crystal  symmetry  case  method  remark  result  lab value
MgCdSe2  P-4m2  -  r2SCAN  -  length of lattice vector a 4.278 Å; c lattice constant 12.04 Å; D_calc 4.441 g/cc; average distance from each atom to its closest neighbor 2.605 Å; d_min(Mg–first shell) 2.577 Å; maximum first-shell bond length around magnesium 2.584 Å  -
CsK2Br3  Immm, #71  pressure: 4 GPa  r2SCAN  -  lowest zone-center optical phonon frequency (negative if imaginary) 30.39 cm^-1; mean high-frequency relative permittivity 2.698; directionally averaged long-wavelength refractive index 1.643  -
wurtzite zinc(II) oxide  -  (10-10)-plane biaxial strain: -2.4%  HSE06  -  calculated E_g^dir 2.518 eV; ΔE vs. the undeformed cell 8.432 meV atom⁻¹; half-trace of the in-plane stress tensor (compression negative) -4.682 GPa  unstrained ZnO (P63mc): band gap = 3.37 eV (300 K)
FePt2Ni  P4/mmm  +1% biaxial strain in the (001) plane  PET-OMat-S (machine-learned potential)  without LO-TO splitting  top zone-centre optical mode 220 cm^-1  -
InAl2NP2  I-4m2, #119  under uniaxial strain of -3% in the [001] direction  PBEsol  -  volume per atom 17.4 A^3/atom  -
WRu2Co  P4/mmm  -  MS2  -  ΔH_f -0.03 eV per atom  -
Fe2NiGa  F-43m  on the lattice of Fe2NiSi  r2SCAN+rVV10  -  net spin moment 1.28 μ_B/atom  unstrained Fe2NiGa (inverse Heusler, Hg2CuTi type, F-43m): saturation moment per atom = 1.222 μB (SQUID magnetometry)
Cs2KOCl  P4/mmm, #123  -  vdW-DF3-opt1  -  volume per atom 32.6 A^3/atom  -